Simulation summary

| Crystal | Symmetry | System | Functional | Remark | Result | measured |
|---|---|---|---|---|---|---|
| NiO | Fm-3m | +1.6% biaxial strain in the (001) plane, other dimensions held | HSEsol | not the ground state | maximum atom-resolved spin moment 1.735 μB | unstrained NiO (rhombohedrally distorted rocksalt, antiferromagnetic, Fm-3m): ordered moment = 1.9 μB (for Ni, 7.7 K, neutron powder diffraction) |
| iron(III) phosphate (FePO4) | C2, No. 5 | - | PBEsol+SOC | - | maximum atom-resolved spin moment 3.922 μB; largest orbital moment magnitude on any atom 0.016 μB | FePO4 (Pnma): ordered moment = 4.15 μB (for Fe, at 2 K, by neutron diffraction, on a powder) |
| Sr3RuFe2O9 | P-3m1 | -0.5% biaxial strain in the (11-20) plane | DFT-HSE06 | - | maximum atom-resolved spin moment 3.947 μB | - |
| Ir2Ca5SrO12 | P1, No. 1 | - | SOGGA | - | maximum atom-resolved spin moment 1.559 μB | - |
| CuGeF6 | P3 | - | DFT-PBEsol | - | maximum atom-resolved spin moment 0.864 μB; configurational energy (R-3 ordering taken as zero) 58.28 meV/atom | - |
| C10H24N2NiO6 | C2 | at 3 GPa | vdW-DF-cx | - | maximum atom-resolved spin moment 1.561 μB | - |
| Ti2NbMoSe8 | Cm | - | DFT-HSE06 | - | maximum atom-resolved spin moment 0.505 μB | - |
| nickel titanium oxide (NiTiO3) | R32, No. 155 | R32 order with 88% unlike pairs | DFT-r2SCAN | not the ground state | maximum atom-resolved spin moment 1.630 μB | NiTiO3 (trigonal, R-3): ordered moment = 2.2 μB (for Ni, 4.2 K) |
| VTaCuO6 | P-1, No. 2 | P-1 order with 33% unlike pairs | DFT-PBEsol | not the ground state | maximum atom-resolved spin moment 0.569 μB; configurational energy (P1 ordering taken as zero) -10.19 meV/atom | - |
| FeNaH3 | P63/mmc, No. 194 | spins up-up-down-down | r²SCAN+SOC | - | maximum atom-resolved spin moment 1.722 μB; largest orbital moment magnitude on any atom 0.098 μB | - |
| Ni7Ti | P-6m2, No. 187 | on the lattice of VNi7 | DFT-r2SCAN | - | maximum atom-resolved spin moment 0.688 μB | - |
| RhTl2F6 | Fm-3m, No. 225 | -1% uniaxial strain along [110] | DFT-r2SCAN | - | maximum atom-resolved spin moment 0.616 μB; E_strain -8.201 meV/atom; uniaxial normal stress (compression negative) 0.075 GPa | - |
| Mn2SrF6 | P-31m, No. 162 | - | LMBJ | - | maximum atom-resolved spin moment 4.698 μB | - |
| Hf3Cr2C2N3 | I4mm | - | M06-SX | - | maximum atom-resolved spin moment 3.296 μB | - |
| Pu2O2Se | P-3m1, No. 164 | - | DFT-HSE06 | - | maximum atom-resolved spin moment 4.326 μB | - |
| AlCrF6 | P4/mmm, No. 123 | P4/mmm order with 67% unlike pairs | DFT-r2SCAN | - | maximum atom-resolved spin moment 2.506 μB; configurational energy (Fm-3m ordering taken as zero) 10.23 meV/atom | - |
| nickel niobate (NiNb2O6) | Cmmm, No. 65 | - | DFT-r2SCAN | not the ground state | maximum atom-resolved spin moment 1.655 μB | - |
| UTlF6 | R-3, No. 148 | - | DFT-HSE06 | - | maximum atom-resolved spin moment 1.076 μB | - |
| FeKSe2 | C2/c, No. 15 | +1.5% biaxial strain in the (001) plane | TASK | - | maximum atom-resolved spin moment 3.577 μB | unstrained FeKSe2 (C2/c): ordered moment = 3 μB (powder, for Fe, neutron diffraction) |
| CoCs5SeO2 | P4/mmm, No. 123 | - | MS1 | - | maximum atom-resolved spin moment 1.779 μB | - |
| Cr2CdGeO6 | R3, No. 146 | - | DFT-HSE06 | - | maximum atom-resolved spin moment 2.648 μB | - |
| Pd3Fe | Pmmn, No. 59 | spins parallel | DFT (LDA) | - | maximum atom-resolved spin moment 3.225 μB | Pd3Fe (ordered AuCu3 type, Pm-3m): ordered moment = 2.73 μB (for Fe) |
| FeLaSrBaO6 | F-43m, No. 216 | - | TM | not the ground state | maximum atom-resolved spin moment 2.443 μB | - |
| A-gadolinium(III) oxide | - | -0.8% biaxial strain in the (11-20) plane | DFT-HSE06 | - | maximum atom-resolved spin moment 6.844 μB | - |
| VCa2O3 | Immm, No. 71 | - | MS1 | - | maximum atom-resolved spin moment 2.532 μB | - |
| C14H24N2NiO15P4 | C2/c, No. 15 | at 1.5 GPa | DFT-r2SCAN | - | maximum atom-resolved spin moment 1.681 μB | - |
| URb2Br6 | Fm-3m, No. 225 | +1.5% biaxial strain in the (001) plane | PBEsol+SOC | - | maximum atom-resolved spin moment 1.659 μB; largest orbital moment magnitude on any atom 3.305 μB | - |
| MnNiV2O7 | C2 | -3% uniaxial strain along [001] | DFT-PBEsol | not the ground state | maximum atom-resolved spin moment 3.852 μB; E_strain 3.661 meV/atom; uniaxial normal stress (compression negative) -3.299 GPa | - |
| schneiderhöhnite (Fe4As5O13) | - | - | vdW-DF2 | not the ground state | maximum atom-resolved spin moment 3.952 μB | - |
| neptunium trichloride (NpCl3) | P63/m, No. 176 | - | AM05+U+SOC | - | maximum atom-resolved spin moment 3.656 μB; largest orbital moment magnitude on any atom 2.713 μB | - |
| Ni2Co5 | I4/mmm, No. 139 | at 2 GPa | DFT-PBEsol | doubtful | maximum atom-resolved spin moment 1.643 μB | - |
| MnNaCs2H6 | P-3m1, No. 164 | -3% biaxial strain in the (0001) plane | DFT-PBEsol | - | maximum atom-resolved spin moment 2.074 μB; MAE per atom (> 0 for easy axis) -0.056 meV/atom; magnetocrystalline anisotropy energy density (positive for an easy axis) -0.514 MJ/m³; orbital contribution to the magnetic moment of the most magnetic element -0.017 μB; E_strain 4.383 meV/atom; average in-plane stress (tensile positive) -1.196 GPa | - |